First-principles data

[Stillinger-Weber (force field)] MoSTe, sheet, both in-plane lattice constants changed by +2%: strain energy = 7.644 meV per atom, mean normal membrane stress (tension positive) = 1.782 N/m
[PET-OMat-S (machine-learned potential)] CuBaB2O5 (space group C2), biaxial ε∥ = +1.5%, (001) plane: average volume per atom = 14 A^3/atom [lab value: unstrained CuBaB2O5 (C2): volume = 13.04 Å³/atom (diffraction)]
[PBE] Sb2AlP2As (space group P3m1): electronic density of states near the Fermi level (within about 0.2 eV) = 0.081 states/eV per atom
[PBEsol] Ti3Ir3GeSi2 (space group P-6), +1% biaxial strain in the (0001) plane: electronic density of states near the Fermi level (within about 0.2 eV) = 0.800 states/eV per atom, strain energy = 3.787 meV per atom, mean in-plane stress σ∥ (positive = tensile) = 4.181 GPa
[PBE+U] Ba2CrV2O9 (space group P21): lattice constant a = 8.565 Å, unit-cell parameter b = 5.895 Å, cell parameter along the c axis = 9.433 Å, cell angle beta (conventional cell) = 114.0 deg
[PET-OMAD-S+D3(BJ) (machine-learned potential)] SnPbO3 (space group Imma): average volume per atom = 13 A^3/atom [lab value: SnPbO3 (Fd-3m): volume = 15.39 Å³/atom (diffraction)]
[PBE] PbSiCSn (space group Pmm2): average volume per atom = 24 A^3/atom
[LDA] Cr2AlBi (space group P21), +1% biaxial strain in the (001) plane: magnetic moment per atom = 0.5 μ_B/atom
[WC] Cu2InScO4 (space group P-3m1) (remark: doubtful): mh* (harmonic average over directions) = 1.395 m₀
[PBE] NiCoMn2 (space group Pmmm), biaxial ε∥ = +1.5%, (100) plane: lattice constant a = 2.501 Å, unit-cell parameter b = 3.608 Å, cell parameter along the c axis = 5.098 Å, mass per unit volume = 8.213 g/cm³, mean nearest-neighbour distance = 2.501 Å, min. Ni–1NN distance = 2.501 Å
[SevenNet-l3i5 (machine-learned potential)] Nb2PbCaO6 (space group Amm2), uniaxial strain ε = -3% along [100]: average volume per atom = 13 A^3/atom
[SevenNet-l3i5 (machine-learned potential)] wurtzite Si0.5Ge0.5 (space group P63mc): B0 = 72 GPa
[PBE+U] Sr3CoO4F (space group I4/mcm): maximum atom-resolved spin moment = 2.950 Bohr magnetons
[r²SCAN] Ga3Al3As5Sb (space group Cm), +1% biaxial strain in the (001) plane: maximum first-shell bond length around antimony = 2.627 Å, lattice strain perpendicular to the (001) planes = -0.451 %
[PBEsol] ZrTiGe2 (space group Pmma), +3% shear strain between [010] and [001]: mean nearest-neighbour distance = 2.694 Å, min. Ge–1NN distance = 2.694 Å, maximum first-shell bond length around germanium = 3.077 Å
[PBE+D3(BJ)] ordered Cd0.5Hg0.5Se (space group R3m) (remark: doubtful: it includes the strain energy of another functional's geometry): E_f = -0.3 eV per atom
[PBEsol] Fe2PtCo (space group Pmmm): average volume per atom = 12 A^3/atom
[PBEsol] K4HgP2 (space group R-3m) (remark: doubtful): mh* (harmonic average over directions) = 2.245 m₀
[r²SCAN] Si2GeO6 (space group C222), biaxial ε∥ = +1%, (001) plane: maximum first-shell bond length around germanium = 1.729 Å, lattice strain perpendicular to the (001) planes = -1.245 %
[PET-MAD-S 1.6 (machine-learned potential)] ordered Cd0.5Zn0.5Te (space group R3m): B0 = 42 GPa
[PBE] Ti2NiCoO6 (space group R3): maximum atom-resolved spin moment = 2.422 Bohr magnetons
[PBEsol] ordered Mg0.5Zn0.5O (space group Pm), biaxial ε∥ = +2%, (010) plane: electron effective mass = 0.25 m₀
[HSE06] Hf2LaNaO6 (space group Fm-3m), P = 12 GPa: calculated minimum direct band gap = 4.732 eV
[PET-OMat-S+D3(BJ) (machine-learned potential)] NiPS3 (space group C2/m), biaxial ε∥ = +1%, (001) plane: average volume per atom = 18 A^3/atom